Computed values

When CuI containing 10^18.5 Na atoms/cm³, grown at 200 °C and anion richness 0.77 (0 = anion-poor, 1 = anion-rich) is calculated with VASP (PBEsol with hybrid band edges), the log10 of the holes per cm³ is 18.66, the acceptor level is 0.150 eV, the log10 of the solubility per cm³ is 15.68 and the supersaturation is 0.265 eV. When spinel disodium tungstate is calculated with r2SCAN meta-GGA, the calculated least direct gap is 5.74 eV. We ran r2SCAN meta-GGA on Y2ZnO3S in P63mc, #186 and found that its net magnetic moment is 0.00 μB per atom. When Na5C2H3Cl5 in P2/m is calculated with DFT-LDA, the density is 2.23 g/cm³. When a (0001) slab of PbZrMo2S6 in P63/m, #176 is calculated with r2SCAN meta-GGA, the ionization potential is 3.53 eV. We ran r²SCAN+rVV10 on K3ScBr6 in R-3, #148 and found that its formation energy is -1.97 eV per atom. We ran r2SCAN meta-GGA on a (1 0 0) slab of NiRuGe2 in P21, #4 (remark: on (100), nearest to Ni) and found that its energy of CH4's fragments side by side in r2SCAN is 0.84 eV. When Mg2ZrNi2 in I4/mmm is calculated with r2SCAN meta-GGA, the formation energy is -0.23 eV per atom. We ran r²SCAN+rVV10 on CsYBe4N4 in P4/nbm, #125 and found that its calculated band gap is 1.62 eV. When Si(111) with mixed Br/Cl/NC termination (1/3 ML each) under +1% strain is calculated with our DFT code (LDA), the grafting energy is -0.602 eV per site, the ionisation potential is 6.66 eV and the electron affinity is 6.26 eV. We ran r2SCAN meta-GGA on SrGeN2 in I-42d, #122 and found that its formation energy is -0.71 eV per atom. When the InAs/Al3GaSb4 heterostructure with a cation-first interface and −1% strain in Al3GaSb4 is calculated with VASP (PBE) (remark: positive if it keeps its carrier in the second material), the valence band offset is 0.291 eV and the conduction band offset is -0.945 eV. We ran r²SCAN+rVV10 on Ba2Ru in Fm-3m and found that its density is 6.24 g/cm³, its energy above competing phases is 434 meV/atom, its cohesive energy is 3.28 eV/atom and its states at Fermi level is 0.32 per eV per atom. In experiments on NiB (Cmcm), the density is 7.13 g/cm³ (CrB type). When NiB in Cmcm is calculated with DFT (PBE), the density is 7.13 g/cm³, the energy above competing phases is 4 meV/atom, the cohesive energy is 5.75 eV/atom and the states at Fermi level is 0.29 per eV per atom. When Pt5In12 in Cmmm, #65 is calculated with DFT (PBE), the formation energy is -0.40 eV per atom. We ran VASP (PBEsol with hybrid band edges) on InAs with 47% GaAs, doped with 10^19.2 cm⁻³ Be, grown at 500 °C with anion share 0.8 and 10^−1 bar of hydrogen, annealed at 400 °C and found that its log10 of the holes per cm³ is 19.19, its acceptor level is 0.0173 eV, its log10 of the compensating charge per cm³ is 17.13, its log10 of the solubility per cm³ is 18.67 and its supersaturation is 0.164 eV. We ran r2SCAN meta-GGA on wurtzite boron monoarsenide in P63mc, #186 and found that its net magnetic moment is 0.00 μB per atom. We ran BEEF-vdW on Zr7Pd13 in C2/m, #12 and found that its formation energy is -0.72 eV per atom. When a (0 0 1) slab of Ba4Pd11Cd2 in C2/m, #12 is calculated with r2SCAN meta-GGA, the surface energy is 0.27 J/m². Experimentally, ZnTeO3 (Pbca) has a volume of 14.46 Å³/atom (diffraction). When ZnTeO3 in R-3 is calculated with r²SCAN+D4, the volume is 14.8 Å³ per atom. When AcThN2 in R-3m, #166 is calculated with r2SCAN meta-GGA, the formation energy is -1.57 eV per atom. We ran r²SCAN+rVV10 on Ac2RuIn in Pmmn (no spin) and found that its volume is 30.6 Å³ per atom. Experiment gives NaF (NaCl structure, Fm-3m) a band gap of 11.6 eV. When sodium fluoride in P63/mmc, #194 is calculated with TASK, the calculated band gap is 10.43 eV. When GaAs–GaP alloy (50% GaP) doped with Zn to 10^19.25 cm⁻³, grown at 800 °C, anion share 0.45 and a hydrogen partial pressure of 10^−1 bar, with a post-growth anneal at 550 °C is calculated with HSE (33% exact exchange) defect energies in mass action, the log10 of the holes per cm³ is 19.25, the log10 of the solubility per cm³ is 19.45 and the supersaturation is -0.0807 eV. When ZrIr3Pt2Al2 in P4/mmm is calculated with r2SCAN meta-GGA, the volume is 14.8 Å³ per atom. When the H interstitial in Nd3Sc4Mg13 in P4mm, #99 is calculated with r2SCAN meta-GGA (remark: 4f moments left out), the binding energy of one added H atom is 1.15 eV, the volume that one added H atom takes up is 0.6 Å³ and the change of the cell's net moment with one H atom added is -0.35 μB. When hBN with C on B(0,0) B(1,0) B(1,1) N(0,-1) N(0,0) N(1,1) and O on N(2,1) and Be on B(1,-1) at (+1, 0)% strain is calculated with ΔSCF with r²SCAN (spin-purified singlet), the zero-phonon line is 2.260 eV. When an O self-interstitial in Ba6Nb2O11 in Cm, #8 is calculated with r2SCAN meta-GGA, the binding energy of one added O atom is 0.22 eV, the volume that one added O atom takes up is 18.2 Å³ and the change of the cell's net moment with one O atom added is 0.00 μB. When VRhAs in P-62m, #189 is calculated with r2SCAN meta-GGA, the volume is 14.7 Å³ per atom. In the lab, NaMgH3 (Pnma) shows a volume of 11.38 Å³/atom (diffraction). We ran r2SCAN meta-GGA on NaMgH3 in Fd-3m and found that its volume is 12.2 Å³ per atom. When a (1 0 0) slab of niobium oxydiiodide in C2, #5 is calculated with HSE06, with the vacuum from r²SCAN+rVV10, the ionisation energy by HSE06 is 5.74 eV and the electron affinity by HSE06 at the most stable face is 4.03 eV. When ThAl2Si in P-3m1, #164 is calculated with r2SCAN meta-GGA, the formation energy is -0.40 eV per atom.